Computed values

NbSTe (R3m); r2SCAN+D3(BJ); density 6.016 g/cm3; avg. NN distance r_NN 2.582 Å; cell parameter a 3.508 Å; c-axis lattice parameter 19.62 Å; average distance from the Nb site to its 3 nearest neighbors 2.470 Å
hexagonal silver(I) oxide; LDA; density 9.748 g/cm3; avg. NN distance r_NN 2.269 Å; cell parameter a 3.039 Å; c-axis lattice parameter 4.934 Å; average distance from the O site to its 6 nearest neighbors 2.269 Å; vs measured: a = 3.072, c = 4.941 Å (anti-CdI2 type, high-temperature/high-pressure form); Ag2O (Pn-3m): density = 7.14 g/cm³ (298 K)
cubic Fe₃AlSi (Pm3̄m, No. 221); PBEsol; density 5.270 g/cm3; avg. NN distance r_NN 2.233 Å; cell parameter a 4.124 Å; average distance from the Si site to its 6 nearest neighbors 2.062 Å
monoclinic In₂B₃N₃P₂ (Cm, No. 8); r²SCAN; density 5.171 g/cm3; avg. NN distance r_NN 1.760 Å; cell parameter a 10.01 Å; lattice constant b 3.243 Å; c-axis lattice parameter 7.899 Å; angle between the a and c axes of the conventional cell 113.6 deg
ZrS3 (P21/m); PBE+D3(BJ); density 3.844 g/cm3; avg. NN distance r_NN 2.338 Å; cell parameter a 5.084 Å; lattice constant b 3.609 Å; c-axis lattice parameter 8.891 Å; angle between the a and c axes of the conventional cell 97.02 deg; vs measured: density = 3.66 g/cm³ (monoclinic, 298 K), a = 5.111, b = 3.618, c = 8.973 Å (powder XRD at room temperature, on the paper's own axes)
Li2Au (R3m); PBE; density 6.742 g/cm3; avg. NN distance r_NN 2.692 Å; cell parameter a 2.995 Å; c-axis lattice parameter 20.05 Å; average distance from the Au site to its 12 nearest neighbors 2.844 Å
Mg3Zn4O7 (R3m), R3m order with 43% unlike pairs; PBEsol; density 4.466 g/cm3; avg. NN distance r_NN 1.970 Å; cell parameter a 3.233 Å; c-axis lattice parameter 55.01 Å
rhombohedral MgCdAlGa₃O₈ (R3m, No. 160); PBEsol; density 5.525 g/cm3; avg. NN distance r_NN 1.970 Å; cell parameter a 5.997 Å; c-axis lattice parameter 14.50 Å; average distance from the Al site to its 6 nearest neighbors 1.943 Å
rhombohedral TaCu₅ (R3̄c, No. 167); r²SCAN; density 10.89 g/cm3; avg. NN distance r_NN 2.553 Å; cell parameter a 4.534 Å; c-axis lattice parameter 25.64 Å; average distance from the Ta site to its 12 nearest neighbors 2.627 Å
monoclinic InS (indium monosulfide) (C2/m, No. 12); PBE+D3(BJ); density 5.303 g/cm3; avg. NN distance r_NN 2.553 Å; cell parameter a 11.69 Å; lattice constant b 3.974 Å; c-axis lattice parameter 4.243 Å; angle between the a and c axes of the conventional cell 111.0 deg; vs measured: InS (Pnnm): density = 5.18 g/cm³
cubic Li₆MnCl₈ (Fm3̄m, No. 225); PBE; density 2.271 g/cm3; avg. NN distance r_NN 2.559 Å; cell parameter a 10.36 Å; average distance from the Mn site to its 6 nearest neighbors 2.524 Å
BaAl2SnO6 (P4/mmm); PBE; density 6.058 g/cm3; avg. NN distance r_NN 2.035 Å; cell parameter a 3.855 Å; c-axis lattice parameter 7.487 Å; average distance from the Sn site to its 12 nearest neighbors 2.596 Å
monoclinic NbMoS₄ (Pm, No. 6); PBE+D3(BJ); density 4.981 g/cm3; avg. NN distance r_NN 2.416 Å; cell parameter a 5.606 Å; lattice constant b 3.234 Å; c-axis lattice parameter 6.129 Å; angle between the a and c axes of the conventional cell 107.9 deg
In2PAs (P-4m2); PBEsol; density 5.202 g/cm3; avg. NN distance r_NN 2.577 Å; cell parameter a 4.231 Å; c-axis lattice parameter 5.984 Å; average distance from the In site to its 4 nearest neighbors 2.591 Å
cubic Ti₇Nb (Im3̄m, No. 229); PBE; density 5.154 g/cm3; avg. NN distance r_NN 2.819 Å; cell parameter a 6.509 Å; average distance from the Ti site to its 8 nearest neighbors 2.819 Å
monoclinic HfSnP₂I₂ (Pm, No. 6); PBE+D3(BJ); density 6.151 g/cm3; avg. NN distance r_NN 2.682 Å; cell parameter a 6.069 Å; lattice constant b 3.873 Å; c-axis lattice parameter 7.042 Å; angle between the a and c axes of the conventional cell 91.30 deg
monoclinic TiPdTe₄ (P2/m, No. 10); rVV10; density 6.628 g/cm3; avg. NN distance r_NN 2.776 Å; cell parameter a 6.089 Å; lattice constant b 4.003 Å; c-axis lattice parameter 6.833 Å; angle between the a and c axes of the conventional cell 90.15 deg
tetragonal SrPdO₂ (P4/mmm, No. 123); PBEsol; density 6.772 g/cm3; avg. NN distance r_NN 2.176 Å; cell parameter a 4.045 Å; c-axis lattice parameter 3.388 Å; average distance from the Sr site to its 4 nearest neighbors 2.638 Å
trigonal Bi₄Nb₂Te₅Se (P3m1, No. 156); PBE+D3(BJ); density 8.957 g/cm3; avg. NN distance r_NN 2.963 Å; cell parameter a 3.648 Å; c-axis lattice parameter 27.96 Å; mean distance between the Nb site and its first-shell neighbors 2.796 Å
HfN (P63mc); PBEsol; density 11.12 g/cm3; avg. NN distance r_NN 2.097 Å; cell parameter a 3.454 Å; c-axis lattice parameter 5.564 Å; shortest interatomic distance involving Hf 2.097 Å; vs measured: HfN (Fm-3m): density = 13.8 g/cm³
trigonal CdZnSeTe (P3m1, No. 156); PBE; density 5.386 g/cm3; avg. NN distance r_NN 2.585 Å; cell parameter a 4.370 Å; c-axis lattice parameter 7.164 Å; average distance from the Zn site to its 4 nearest neighbors 2.631 Å
PtAl3 (P2/m); PBE; density 6.805 g/cm3; avg. NN distance r_NN 2.562 Å; cell parameter a 3.122 Å; lattice constant b 4.571 Å; c-axis lattice parameter 4.842 Å; angle between the a and c axes of the conventional cell 102.9 deg
cubic Na₂PdAgF₆ (Fm3̄m, No. 225); PBEsol; density 4.046 g/cm3; avg. NN distance r_NN 2.251 Å; cell parameter a 8.501 Å; average distance from the Na site to its 12 nearest neighbors 3.007 Å
hexagonal WN (tungsten mononitride) (P6₃/mmc, No. 194); PBEsol; density 16.46 g/cm3; avg. NN distance r_NN 2.158 Å; cell parameter a 2.832 Å; c-axis lattice parameter 11.49 Å; average distance from the W site to its 6 nearest neighbors 2.177 Å; vs measured: WN (phase not stated): density = 15940 kg/m³, or 15.94 g/cm³
cubic MgCdSc₄Se₈ (F4̄3m, No. 216); PBEsol; density 4.566 g/cm3; avg. NN distance r_NN 2.612 Å; cell parameter a 11.13 Å; average distance from the Cd site to its 4 nearest neighbors 2.603 Å
orthorhombic MnWC₂ (Amm2, No. 38); PBEsol; density 12.15 g/cm3; avg. NN distance r_NN 1.785 Å; cell parameter a 2.619 Å; lattice constant b 3.772 Å; c-axis lattice parameter 7.272 Å; average distance from the W site to its 15 nearest neighbors 2.516 Å
orthorhombic Nb₃CoPd₂Ge₃ (Amm2, No. 38); PBE; density 9.126 g/cm3; avg. NN distance r_NN 2.512 Å; cell parameter a 3.800 Å; lattice constant b 11.46 Å; c-axis lattice parameter 6.421 Å; mean distance between the Nb site and its first-shell neighbors 2.834 Å
ZnAl2O4 spinel (Fd-3m), -0.8% biaxial strain in the (001) plane; PBE; density 4.488 g/cm3; avg. NN distance r_NN 1.930 Å; shortest Zn nearest-neighbour distance 1.969 Å; largest Zn–ligand distance in the first coordination shell 1.969 Å; out-of-plane strain ε_⊥ for the (001) orientation 0.857 %; vs measured: unstrained ZnAl2O4 (gahnite, spinel, Fd-3m): density = 4.6083 g/cm³ (299 K, X-ray diffraction)
zinc-blende cadmium(II) oxide; PBE; density 6.253 g/cm3; avg. NN distance r_NN 2.229 Å; cell parameter a 5.148 Å; average distance from the Cd site to its 4 nearest neighbors 2.229 Å; vs measured: CdO (rock salt, Fm-3m): density = 8.2386 g/cm³ (300 K, X-ray density)
orthorhombic CsInSe (Cmcm, No. 63); r²SCAN; density 4.596 g/cm3; avg. NN distance r_NN 3.068 Å; cell parameter a 7.448 Å; lattice constant b 10.16 Å; c-axis lattice parameter 6.241 Å; average distance from the In site to its 2 nearest neighbors 2.915 Å
tetragonal Rb₂TaNbO₆ (P4/mmm, No. 123); PBE; density 6.663 g/cm3; avg. NN distance r_NN 2.202 Å; cell parameter a 4.069 Å; c-axis lattice parameter 8.139 Å; average distance from the Rb site to its 12 nearest neighbors 2.877 Å
orthorhombic Fe₂CoPt (Pmmm, No. 47); PBEsol; density 12.49 g/cm3; avg. NN distance r_NN 2.495 Å; cell parameter a 2.628 Å; lattice constant b 3.539 Å; c-axis lattice parameter 5.228 Å; average distance from the Pt site to its 12 nearest neighbors 2.615 Å